DFT results

ZnAs2 [P21/c] by r²SCAN → formation energy -0.2 eV per atom; vs measured: formation enthalpy -73.61 kJ/mol (emf of a molten-salt cell)
TiNb2Si2 [P4/mbm] by r2SCAN+SOC (remark: doubtful: it includes the strain energy of another functional's geometry) → formation energy -0.8 eV per atom
Mn2CoS6 [C2/m] by rVV10 → formation energy -0.6 eV per atom
CaAs2 [Pnma] by PET-OMAD-S (machine-learned potential) → formation energy -0.8 eV per atom
TaNb2VC2 [P3m1] by PBEsol → formation energy -0.5 eV per atom
K2AgAuSeS [Cm] by PBEsol → formation energy -0.7 eV per atom
Rb3TiCl6 [R-3] by HSE06 → formation energy -2.0 eV per atom
NiCu2Al3 [P4/mmm] by r²SCAN → formation energy -0.4 eV per atom
CdYCu [P-62m] by LDA (remark: doubtful: it includes the strain energy of another functional's geometry) → formation energy -0.3 eV per atom
LaRhAl2 [Cmcm] by MACE-MPA-0 (machine-learned potential) → formation energy -0.8 eV per atom
Sc5Sb4S [Immm] by rMS-RPBEl (remark: doubtful: it includes the strain energy of another functional's geometry) → formation energy -1.1 eV per atom
MgPd4Ag4 [I4/mmm] by SevenNet-l3i5 (machine-learned potential) → formation energy -0.2 eV per atom
TiPd2In [P63/mmc] by r2SCAN+SOC (remark: doubtful: it includes the strain energy of another functional's geometry) → formation energy -0.6 eV per atom
Mn2SiGe3 [Amm2] by r²SCAN (remark: not the ground state; doubtful: the cell isn't fully relaxed) → formation energy 0.2 eV per atom
Sr6Ga5N [R-3c] by PET-OMat-S (machine-learned potential) → formation energy -0.5 eV per atom
PdNi3 [R-3m] by HSE06 (remark: doubtful: it includes the strain energy of another functional's geometry) → formation energy -0.1 eV per atom